| compound | symmetry | system | measured | functional | remark | result |
|---|---|---|---|---|---|---|
| Y6PdCu5 | Cmmm | (010) surface, 7.3 Å film | - | BEEF-vdW | doubtful: it includes the strain energy of another functional's geometry | surface energy σ 1.17 J/m² |
| CaSi2 | I41/amd | La_Ca, 1 out of 10 | - | r2SCAN+SOC | - | density of states N(E) averaged over approximately E_F ± 0.4 eV 0.258 states/eV per atom |
| Fr6H2Br3F | Cm | - | - | PET-MAD-S 1.6 (machine-learned potential) | - | arithmetic mean of the Voigt and Reuss shear moduli 5.01 GPa; Hill Young's modulus E_H 12.92 GPa; maximum zone-centre vibrational frequency of the computational cell 464.5 cm⁻¹; E_mix (ref. Fr3HF2 and Fr3HBr2, both P-3m1) 15.30 meV atom⁻¹; Poisson's ratio from the Hill-averaged bulk and shear moduli 0.290; polycrystalline longitudinal sound velocity 1.744 km s⁻¹ |
| NiZn2Al6 (10-10) surface | P-62m | film thickness 6.0 Å | - | DFT-LDA | - | calculated energy gap 0.00 eV |
| ordered W0.5Mo0.5Te2 | Cmm2 | - | - | DFT-LDA | - | directionally averaged hole effective mass (harmonic mean) 1.624 m_e |
| GdVO4 | I41/amd | Pb substituting for V, 1 in 6 | - | HSE06 hybrid DFT | - | calculated maximum gap around the Fermi energy 3.282 eV; calculated HOMO-LUMO energy gap ΔE_HL 0.000 eV; M_tot per cell 41 μB; maximum site-projected spin moment 6.846 μB |
| TiMnIrZn | - | (110)-oriented film, ≈8 Å thick, Ti → Zr substitution at the outermost Ti sites | - | r2SCAN meta-GGA | - | density of states N(E) averaged over approximately E_F ± 0.2 eV 0.459 states/eV per atom; spin polarization near the Fermi level 4.75 %; maximum site-projected spin moment 3.648 μB |
| Pb3Zr2TiO9 | P3m1 | - | - | r2SCAN meta-GGA | - | a 5.787 Å; unit-cell edge length c 7.202 Å |
| RbAlO2 (110) surface | I-42d | film thickness 4.0 Å | - | r2SCAN+D3(BJ)-ATM | - | conduction band minimum below the vacuum level 1.59 eV |
| Zr2Co2Al | P4/mbm | - | - | HSE06 hybrid DFT | - | density of states N(E) averaged over approximately E_F ± 0.4 eV 0.583 states/eV per atom |
| ordered PbSe0.5Te0.5 | P4/mmm | Br_Se (site 1 of 2), 1 out of 6 | - | HSE06 hybrid DFT | - | calculated HOMO-LUMO energy gap ΔE_HL 0.000 eV |
| Y2PdCuAl4 | Amm2 | Ni_Cu, 1 out of 4 | - | HSE06 hybrid DFT | - | density of states N(E) averaged over approximately E_F ± 0.4 eV 0.264 states/eV per atom |
| Ni2ZrGe2 | P4/nmm | Si_Ge (5-fold site), 1 out of 16 | - | r2SCAN meta-GGA | - | density of states N(E) averaged over approximately E_F ± 0.4 eV 0.497 states/eV per atom |
| Cu3SbSe4 | Pmn21 | P substituting for Se (site 1 of 3), 1 in 16 | - | PET-OMAD-S (machine-learned potential) | - | substitution energy E_sub 0.52 eV |
| CaNi2O5 (100) surface | Pmmn | film thickness 3.6 Å | - | r2SCAN+rVV10 | - | net spin moment 0.25 μ_B/atom |
| YZnPS | R-3m | sheet, 2 layers | - | HSE06+D3 | - | electron effective mass m* 0.28 m_e |
| V2MnBr6 | C2/m | sheet, 2 layers | - | SOGGA | not the ground state | ionisation energy 4.45 eV |
| Ti2Ta2AlC3 | P3m1 | - | - | MACE-MPA-0 (machine-learned potential) | - | E_f -0.75 eV per atom |
| InGa6P2As5 | Imm2 | neutral Ga vacancy (site 5 of 6), 28-atom cell, from the pure elements | - | DFT-LDA | doubtful: it includes the strain energy of another functional's geometry | formation energy 3.89 eV |
| La2Ti2O7 (110) surface | C2/m | film thickness 17.3 Å | - | r2SCAN+rVV10 | - | conduction band minimum below the vacuum level 1.96 eV |
| fluorite-type MgF2 | - | - | - | HLE16 | - | electron effective mass m* 0.63 m_e |
| hexagonal La2O3 | - | - | formation enthalpy = -1790 kJ/mol, or -3.72 eV/atom (298 K, thermochemical tables) | PBEsol+D3 | - | E_f -3.61 eV per atom |
| ZnAl4GeN6 | Cm | neutral Al vacancy (site 1 of 2), 36-atom cell, from the pure elements | - | HSE06 hybrid DFT | doubtful: it includes the strain energy of another functional's geometry | formation energy 9.51 eV |
| AlW4 | I4/m | - | - | r2SCAN meta-GGA | - | volume 15.7 Å³ per atom |
| LaAu2ZnAl (100) surface | I-4m2 | film thickness 4.2 Å | - | r2SCAN+SOC | doubtful: it includes the strain energy of another functional's geometry | surface energy σ 1.26 J/m² |
| gamma′-TaCo3 | - | Ni_Co, 1 out of 24 | - | DFT (PBEsol) | - | a 3.591 Å; average nearest-neighbor distance at the 12-coordinate dopant site 2.545 Å; change in average atomic volume 0.112 % |
| Ba3RhC3N3 (0001) surface | P63/m | film thickness 8.6 Å | - | r2SCAN meta-GGA | - | vacuum work function 1.93 eV |
| Y10Ga3Sb3 | P-62m | neutral Ga interstitial, 32-atom cell | - | DFT (PBEsol) | - | density of states N(E) averaged over approximately E_F ± 0.4 eV 0.846 states/eV per atom |
| CaYAuAg | F-43m | neutral Ag_Au, 32-atom host supercell | - | DFT (PBEsol) | - | density of states N(E) averaged over approximately E_F ± 0.4 eV 0.656 states/eV per atom |
| BaAgGa6 | P4/mmm | - | - | DFT (PBEsol) | doubtful: the average over energy may be far from the value at the Fermi level itself, and can even change the other way | density of states N(E) averaged over approximately E_F ± 0.4 eV 0.308 states/eV per atom |
| Co2HfSi2 | I4/mmm | Zn_Co, 1 out of 10 | - | HSE06 hybrid DFT | - | substitution energy E_sub 1.72 eV |
| Zn2OS (110) surface | I-42d | film thickness 7.0 Å | - | WC | - | conduction band minimum below the vacuum level 4.01 eV |